Simulation summary

LDA run on InGaO₂ in R3m, isolated sheet, 2 layers finished: calculated E_gap = 0.31 eV
PBEsol run on SnHfO₃ in R-3, isolated sheet, 1 layer finished: CBM depth below vacuum = 1.91 eV
HSE06@PBE run on rosiaite-type lead metaantimonate, neutral native Pb interstitial, 27-atom cell finished: calculated widest DOS gap near the Fermi level EF = 2.726 eV, calculated E_gap (HOMO-LUMO) = 2.726 eV [measured: undoped PbSb2O6 (P-31m): band gap 3.54 eV (powder, UV-vis diffuse reflectance)]
PBE run on Li₄Zn₄As₃P in P-43m finished: me* = 0.06 m0
PBE run on MgSiO₃ (magnesium metasilicate), (001) slab, about 7 Å thick finished: valence band maximum below the vacuum level = 6.65 eV
r²SCAN run on Al₂O₃ (aluminum(III) oxide) in R3m, Ge at the Al position (5-fold site), 1 in 14 (remark: doubtful) finished: total magnetization of the cell = 1 μB
r2SCAN0 run on wurtzite boron monophosphide in P6₃mc, neutral H interstitial, 72-atom cell finished: calculated widest DOS gap near the Fermi level EF = 1.328 eV, calculated E_gap (HOMO-LUMO) = 1.328 eV, maximum spin magnetic moment on a single atom = 0.203 μB [measured: undoped BP (F-43m): band gap 2.1 eV]
r²SCAN run on B20 nickel monosilicide (001) in P2₁3, 11.2 Å film finished: average nearest-neighbor distance = 2.309 Å, height difference between the highest and lowest nuclei in the film = 9.860 Å, min. internuclear distance = 2.250 Å
LDA run on Mo₄STe₇ in P3m1, Sb at the Mo position (site 2 of 4), 1 in 12 finished: calculated widest DOS gap near the Fermi level EF = 0.203 eV, calculated E_gap (HOMO-LUMO) = 0.000 eV
PBE run on HInO₂ (100) in Pmn2₁, 16.7 Å film finished: valence band maximum below the vacuum level = 6.42 eV
HSE06 run on B1 barium monosulfide (110), 13.7 Å film finished: CBM depth below vacuum = 1.64 eV [measured: BaS (cubic, Fm-3m): electron affinity 0.84 eV (800 K)]
SevenNet-0 (machine-learned potential) run on Nb6BiSb in Pm-3 finished: volume = 19.2 Å³/atom
PBEsol run on Ag₂S (disilver sulfide) in Cmcm, neutral Ag-site vacancy (3-fold site), under -2.4% of biaxial strain in the (001) plane, 24-atom cell finished: mean outward relaxation of the nearest neighbours around the defect = -0.126 Å, largest displacement of a host atom = 0.706 Å
PBEsol run on GeSi2N4 in R3m, C substituting for N (site 4 of 4), 1 in 16 (remark: doubtful: two programs disagree under PBEsol) finished: total magnetization of the cell = 0.375 μB
SevenNet-l3i5 (machine-learned potential) run on SrSi2 in P4332, Ga substituting for Si, 1 in 16 finished: substitution energy E_sub = -0.22 eV
PBEsol run on BiOBr (bismuth(III) oxybromide) in Pnma finished: volume = 21.4 Å³/atom [measured: BiOBr (P4/nmm): volume 20.64 Å³/atom (diffraction)]